BiCu3O4 [Pbcm] | r²SCAN+rVV10 | heat of formation -0.81 eV per atom
zincblende magnesium selenide | DFT-HSE06 | computed minimum direct band gap 3.62 eV [measured: band gap 4.05 eV (zinc blende, 300 K)]
monoclinic CuFeN$_{4}$Si$_{2}$(110) slab [Pc, No. 7] | r²SCAN+rVV10 (remark: may be polar) | γ$_{surf}$ 2.02 J/m2
orthorhombic Lu$_{2}$O$_{5}$Sr$_{2}$ [Pbam, No. 55] | DFT-r2SCAN | heat of formation -3.43 eV per atom
orthorhombic BLaRu [Pnma, No. 62] | DFT-r2SCAN | volume 19.6 A^3/atom
trigonal MoSn$_{2}$Te$_{5}$ [P312, No. 149] | r²SCAN+rVV10 | net magnetic moment μ 0.00 μ_B/atom
orthorhombic Te$_{3}$YZr$_{2}$ [Amm2, No. 38] | r²SCAN+rVV10 (remark: the magnetic order is undecided) | net magnetic moment μ 0.13 μ_B/atom
cubic O$_{3}$SrV [Pm$\bar{3}$m, No. 221] | DFT-r2SCAN | shear elastic modulus 114 GPa | modulus of elasticity 288 GPa [measured: shear modulus 90 GPa, Young's modulus 224 GPa]
tetragonal Fe$_{8}$NbScZr$_{2}$ [P$\bar{4}$m2, No. 115] | r²SCAN+rVV10 | net magnetic moment μ 1.20 μ_B/atom
BaSnSb2S6 [C2/c] | DFT-r2SCAN | heat of formation -0.81 eV per atom
monoclinic CoInSn$_{2}$ [Cm, No. 8] | DFT-r2SCAN | heat of formation 0.04 eV per atom
tetragonal AlN$_{5}$Ti$_{3}$ [I$\bar{4}$m2, No. 119] | DFT-r2SCAN | volume 10.4 A^3/atom
orthorhombic xenon dibromide (XeBr$_{2}$) [Pmma, No. 51] | r²SCAN+rVV10 | volume 39.9 A^3/atom
monoclinic Co$_{5}$Ni$_{2}$ [C2/m, No. 12] | DFT-r2SCAN | volume 10.7 A^3/atom
triclinic C$_{16}$S$_{2}$Te [P$\bar{1}$, No. 2] | r²SCAN+rVV10 | ρ 2.76 g cm⁻³ | E$_{hull}$ (compound itself excluded from the hull) 19 meV atom⁻¹ | energy of cohesion 6.93 eV per atom | density of states at the Fermi level 0.02 per eV per atom
hexagonal tungsten carbide [P$\bar{6}$m2, No. 187] | the RPA on the bulk modulus (on r²SCAN's orbitals) | RPA bulk modulus 404 GPa [measured: bulk modulus 443 GPa (α-WC)]
cubic sodium hexafluorophosphate (NaPF$_{6}$) [Fm$\bar{3}$m, No. 225] | DFT-r2SCAN | ρ 2.39 g cm⁻³ | E$_{hull}$ (compound itself excluded from the hull) 8 meV atom⁻¹ | energy of cohesion 4.17 eV per atom [measured: density 2.505 g/cm³ (cubic)]
MnNBr [Pmmn] | DFT-HSE06 | computed minimum direct band gap 0.80 eV
hexagonal CaCo$_{2}$Zn$_{3}$ [P6/mmm, No. 191] | DFT-r2SCAN | net magnetic moment μ 0.00 μ_B/atom
PtB [P63/mmc] | DFT-PBEsol | net magnetic moment μ 0.00 μ_B/atom
wurtzite indium phosphide [P6$_{3}$mc, No. 186] | r²SCAN+rVV10 | ρ 4.75 g cm⁻³ | E$_{hull}$ (compound itself excluded from the hull) -247 meV atom⁻¹ | energy of cohesion 3.44 eV per atom [measured: InP (F-43m): cohesive energy 630 kJ/mol (heats of formation); InP (zincblende, F-43m): density 4810 kg/m³ (298 K)]
orthorhombic B$_{4}$Mn$_{2}$W(015) slab [Immm, No. 71] | DFT-r2SCAN | work function φ 4.54 eV
Ba2GaSe3 [P21] | r²SCAN+rVV10 | net magnetic moment μ 0.00 μ_B/atom
orthorhombic KMoNbO$_{6}$Sr [Fddd, No. 70] | DFT-r2SCAN | ρ 5.39 g cm⁻³ | E$_{hull}$ (compound itself excluded from the hull) 10 meV atom⁻¹ | energy of cohesion 5.90 eV per atom | density of states at the Fermi level 0.14 per eV per atom
rhombohedral BaO$_{5}$SnZr [R$\bar{3}$m, No. 166] | DFT-r2SCAN | volume 14.0 A^3/atom
hexagonal CrHfMn$_{3}$Ti [P6$_{3}$mc, No. 186] | DFT-r2SCAN | shear elastic modulus 82 GPa | modulus of elasticity 178 GPa
monoclinic AlB$_{3}$CoHO$_{8}$ [P2$_{1}$/m, No. 11] | DFT-r2SCAN | ρ 4.16 g cm⁻³ | E$_{hull}$ (compound itself excluded from the hull) 89 meV atom⁻¹ | energy of cohesion 5.95 eV per atom
hexagonal Ir$_{3}$NiU$_{2}$ [P6$_{3}$/mmc, No. 194] | the learned potential PET-OMATPES, at its own relaxed structure and not DFT's | MLIP-relaxed volume 16.89 A^3/atom | MLIP formation energy (MLIP-relaxed structures) -0.615 eV per atom | ΔE$_{MLIP}$ vs. competing phases (all phases MLIP-relaxed) 7 meV atom⁻¹
orthorhombic BiCoO$_{6}$SbSr [Ama2, No. 40] | r²SCAN+U | volume 15.2 A^3/atom
SrMn(CO3)2 [R-3c] | r²SCAN+U | computed minimum direct band gap 4.38 eV
monoclinic In$_{5}$S$_{4}$Sc [P2/m, No. 10], no spin | r²SCAN+rVV10 | computed E$_{gap}$ 0.00 eV
triclinic AcFeO$_{6}$SrTa [P1, No. 1] | r²SCAN+U | shear elastic modulus 39 GPa | modulus of elasticity 107 GPa